Calculated properties

r²SCAN+D4 run on tetragonal CdP2 finished: V/N = 23.1 Å^3/atom [lab value: volume = 23.04 Å³/atom (diffraction)]
DFT-PBE run on PbVO3Cl (Pnma) finished: E_form = -1.89 eV per atom
DFT-PBE run on EuKGeS4 (P21, monoclinic) finished: calculated band gap Eg = 0.00 eV [lab value: band gap = 1.71 eV (monoclinic)]
revPBE run on BeTe (F-43m, cubic) (remark: of the electrons alone, at long wavelengths) finished: optical refractive index = 2.71, refractive index anisotropy (Δn) = 0.000 [lab value: refractive index = 2.65 (at 589 nm)]
r²SCAN+U run on inverse spinel Fe2MgO4 (Imma, orthorhombic) finished: V/N = 10.5 Å^3/atom [lab value: Fe2MgO4 (P4122): volume = 9.98 Å³/atom (diffraction)]
DFT-PBE run on hauerite (MnS2) finished: local spin moment on Mn = 3.95 μ_B [lab value: ordered moment = 5 μB (pyrite, for Mn)]
BLYP run on AgPdI3O9 (P-1, triclinic) (remark: it relaxed far from the starting structure) finished: V/N = 19.5 Å^3/atom [lab value: volume = 15.61 Å³/atom (173 K, diffraction)]
DFT-HSE06 run on xenotime YPO4 (remark: without LO-TO splitting) finished: highest Γ-point phonon frequency = 1074 cm-1 [lab value: highest zone-centre phonon = 1058 cm⁻¹ (Raman)]